| Formula | Symmetry | System | Functional | Result | measured |
|---|---|---|---|---|---|
| La₃Mn₄As₃O₄ | P4/mmm, tetragonal | - | r²SCAN+rVV10 | volume 18.6 Å³ per atom | - |
| full-Heusler Co₂MnSi | - | - | DFT-r2SCAN | volume 10.9 Å³ per atom | volume = 11.09 Å³/atom (diffraction) |
| RaFe₂AsP | I4mm, tetragonal | transition: Néel | PBE linear response | Curie-Weiss temperature by linear response -1110 K | - |
| T′-La₂CuO₄ | I4/mmm, tetragonal | - | DFT-r2SCAN | volume 14.4 Å³ per atom | La2CuO4 (Cmce): volume = 13.58 Å³/atom (diffraction) |